Computed values

PET-OMat-S (machine-learned potential) gives tetragonal YAu₄Al₈ (space group I4/mmm) an average volume per atom of 17.9 Å³ per atom.
PBE gives ScFeSi (space group Pnma) an average volume per atom of 14.7 Å³ per atom.
r2SCAN predicts that cubic FeSi (space group Fm3̄m) (remark: not the ground state; doubtful) has an average volume per atom of 13.9 Å³ per atom.
MEAM (force field) gives cubic FeAl (space group Pm3̄m) (-1% biaxial strain parallel to (001)) an average volume per atom of 12.4 Å³ per atom. Experiment gives unstrained FeAl (Pm-3m) a volume of 12.32 Å³/atom (diffraction).
PBEsol predicts that cubic BaTaO₃ (space group Pm3̄m) has an average volume per atom of 13.6 Å³ per atom.
PBE gives tetragonal VO₂ (space group I4/m) (ferromagnetic) an average volume per atom of 12.2 Å³ per atom. In the lab, VO2 (P21/c) shows a volume of 9.84 Å³/atom (diffraction).
r2SCAN+SOC gives tetragonal NaLaHf₂O₆ (space group P4/mmm) (under 12 GPa pressure) an average volume per atom of 12.9 Å³ per atom.
PET-OMat-S (machine-learned potential) predicts that Rb2LiMnF6 (space group Fm-3m) has an average volume per atom of 14.6 Å³ per atom.